First-principles data

Task: estimate the PBEsol result for chromium monophosphide (CrP) in #63.
Answer: cell volume per atom 11.5 Å3/atom
Experimentally, CrP (Pnma) has a volume of 12.47 Å³/atom (diffraction).

Task: estimate the HSE06 result for SrNiAlGe2 in I4mm.
Answer: cell volume per atom 19.1 Å3/atom

Q: What does PBEsol give for MgZnS2 in #26?
A: The cell volume per atom is 20.9 Å3/atom.

Q: What does PET-OMAD-S (machine-learned potential) give for MgZnO2 in #129?
A: The cell volume per atom is 9.6 Å3/atom.

Task: estimate the HSE06 result for In3Ga2As4Sb in #160 ((0001) in-plane biaxial strain of +2%).
Answer: cell volume per atom 28.3 Å3/atom

Q: What does HSEsol give for LiZrSe2 in P-3m1 (+0.75% uniaxial strain along [0001])?
A: The cell volume per atom is 19.5 Å3/atom.

Task: estimate the r²SCAN result for Ti5In in #10.
Answer: cell volume per atom 17.8 Å3/atom

Q: What does r²SCAN give for LaPd4Zn2 in #139?
A: The cell volume per atom is 17.1 Å3/atom.

Q: What does r²SCAN give for Mg2V2O7 in P-1 (-1% biaxial strain in the (010) plane)?
A: The cell volume per atom is 11.9 Å3/atom.
As measured, unstrained Mg2V2O7 (P-1) has a volume of 12.13 Å³/atom (diffraction).

Q: What does PET-MAD-S 1.6 (machine-learned potential) give for FrRb2I2Br in Cm?
A: The cell volume per atom is 51.4 Å3/atom.

Q: What does HSE06 give for TaPd2Ni in #123 ((001) in-plane biaxial strain of -2.4%)?
A: The cell volume per atom is 13.9 Å3/atom.

Task: estimate the MACE-MPA-0 (machine-learned potential) result for ZrMoW2N2 in #38.
Answer: cell volume per atom 13.3 Å3/atom

Task: estimate the r2SCAN+D3(BJ) result for InSbTeSSe in #6.
Answer: cell volume per atom 30.8 Å3/atom

Q: What does rVV10 give for alpha-GeSe in Pnma?
A: The cell volume per atom is 25.1 Å3/atom.
Experiment gives it a volume of 22.57 Å³/atom (diffraction).

Task: estimate the PBEsol result for LuCuSi in P63mc (+3% biaxial strain in the (0001) plane).
Answer: cell volume per atom 17.1 Å3/atom
Measurements on unstrained LuCuSi (P63/mmc) find a volume of 17.33 Å³/atom (diffraction).

Q: What does LDA give for RbK3Se2 in P-4m2?
A: The cell volume per atom is 35.5 Å3/atom.

Q: What does PBEsol give for Nb2Ru5Ir in Amm2?
A: The cell volume per atom is 14.3 Å3/atom.

Task: estimate the r2SCAN+SOC result for ZnAl2SeTe3 in #1.
Answer: cell volume per atom 29.4 Å3/atom

Q: What does MACE-MPA-0 (machine-learned potential) give for In4As3Bi in #215?
A: The cell volume per atom is 32.3 Å3/atom.

Task: estimate the r2SCAN+SOC result for GeSi6C in P3m1.
Answer: cell volume per atom 18.0 Å3/atom

Q: What does r²SCAN give for GaAl3N2As2 in #156?
A: The cell volume per atom is 16.2 Å3/atom.

Task: estimate the SevenNet-l3i5+D3(BJ) (machine-learned potential) result for AlInO2Cl2 in #25.
Answer: cell volume per atom 17.4 Å3/atom

Q: What does LDA give for Cu2AgAl3O6 in #12?
A: The cell volume per atom is 10.0 Å3/atom.

Task: estimate the r²SCAN result for GaAl3N4 in P-43m (at 20 GPa).
Answer: cell volume per atom 9.8 Å3/atom

Q: What does optPBE-vdW give for tin tetrahydride (SnH4) in #15 (under 3 GPa pressure)?
A: The cell volume per atom is 12.1 Å3/atom.

Q: What does PET-OMAD-S (machine-learned potential) give for BaMg2AgSi in #107?
A: The cell volume per atom is 24.5 Å3/atom.

Q: What does r²SCAN give for BaSrAg2P2 in P-3m1 (-2.4% biaxial strain in the (0001) plane)?
A: The cell volume per atom is 23.9 Å3/atom.

Q: What does SCAN+rVV10 give for MgPtPdAl in #216?
A: The cell volume per atom is 14.3 Å3/atom.

Q: What does GFN1-xTB (tight binding) give for InGa3P2As2 in #156?
A: The cell volume per atom is 23.6 Å3/atom.

Task: estimate the PBEsol result for Na2MoO2Te2 in #15.
Answer: cell volume per atom 26.7 Å3/atom

Task: estimate the LDA result for LiIrBiAsO6 in R3.
Answer: cell volume per atom 11.9 Å3/atom

Q: What does PBEsol give for LaNiGe in P4/nmm?
A: The cell volume per atom is 20.1 Å3/atom.